Benchmark for CoC5H5O4NS·3H2O (P21)

Volume: calculated: r2SCAN+rVV10 8.92 Å³/atom | expt.: 9.44 Å³/atom (293 K, diffraction)